Computed values

Al2TeSe4 (I4/m), (001) in-plane biaxial strain of +1% by r2SCAN → energy difference ΔE with respect to the unstrained lattice 0.492 meV/atom, avg. in-plane stress (+ = tension) 0.334 GPa
PdHgF6 (R-3) by PET-OMat-S (machine-learned potential) → stiffness matrix element C44 19.54 GPa, Poisson's ratio (Hill) 0.299, longitudinal wave velocity of the polycrystalline aggregate 2.504 km/s, transverse sound velocity vt of the polycrystalline aggregate 1.341 km/s, Debye characteristic temperature from elastic data 180.7 K
Ti3Sr2BaO9 (P4/mmm) by mBEEF (remark: doubtful: it includes the strain energy of another functional's geometry) → formation energy from the elements -3.42 eV/atom
W (Pm-3n), (110) in-plane biaxial strain of +2.4% by HSE06 → minimum optical phonon frequency ω_min at the Γ point (imaginary modes negative) 88.64 cm^-1
K2FCl (R-3m) by PBEsol → stiffness matrix element C33 38.11 GPa, stiffness matrix element C44 17.43 GPa, Poisson's ratio (Hill) 0.277, longitudinal wave velocity of the polycrystalline aggregate 4.214 km/s, transverse sound velocity vt of the polycrystalline aggregate 2.342 km/s, Debye characteristic temperature from elastic data 269.1 K
LiAuH2 (R-3m), -2% uniaxial strain along [11-20] by vdW-DF2 → energy difference ΔE with respect to the unstrained lattice 0.660 meV/atom, uniaxial stress σ (positive in tension) -0.727 GPa
IrAuS2 (R-3m), under uniaxial strain of -1% in the [0001] direction by r2SCAN → mean atomic volume 19.2 Å³ per atom
BaMg3La2 (P4/mmm) by WC → mean atomic volume 32.4 Å³ per atom
TaNbC (P2_1/m) by PBEsol → ρ(300 K) 20.5 uOhm cm
TiCu3 (Fm-3m) by HSE06 → near-Fermi-level density of states (DOS, window half-width ≈ 0.2 eV) 0.651 states/eV per atom, mean magnitude of the group velocity on the Fermi surface 3.980 10⁵ m/s, G_VRH 36.33 GPa, Young's modulus E in the Hill approximation 100.3 GPa, Poisson's ratio (Hill) 0.381
alpha-BiB3O6 by PBEsol (remark: without LO-TO splitting) → top zone-centre optical mode 1457 cm^-1 [measured: highest zone-centre phonon 1484 cm⁻¹ (single crystal, 300 K, polarized infrared reflectivity)]
AgLaCaTe3 (P2_1/m) by r2SCAN → a-axis lattice constant 9.045 angstrom, b 4.391 angstrom, c-axis length 9.860 angstrom, density 5.821 g/cm3, average distance from each atom to its closest neighbor 3.018 angstrom, β angle of the conventional unit cell 102.7 deg
ordered In0.5Ga0.5BN2 (I-42m), under biaxial strain of +1.6% in the (110) plane, other dimensions fixed by vdW-DF2 → energy difference ΔE with respect to the unstrained lattice 7.413 meV/atom, avg. in-plane stress (+ = tension) 7.483 GPa
MgHfRuRh (F-43m) by PET-MAD-S 1.6 (machine-learned potential) → G_VRH 84.01 GPa, Young's modulus E in the Hill approximation 213.4 GPa, stiffness matrix element C11 287.5 GPa, stiffness matrix element C12 88.25 GPa, stiffness matrix element C44 74.95 GPa, Poisson's ratio (Hill) 0.270
Pb2CdSn3Se6 (C2/m), on the lattice of Pb2CdSn3S6 by PET-MAD-S 1.6 (machine-learned potential) (remark: without LO-TO splitting) → top zone-centre optical mode 162 cm^-1
ordered Ge0.5Si0.5C (P-6m2) by GFN1-xTB (tight binding) (remark: doubtful: it relaxed to a cell whose proportions differ from the given one's by over 8%) → mean atomic volume 18.2 Å³ per atom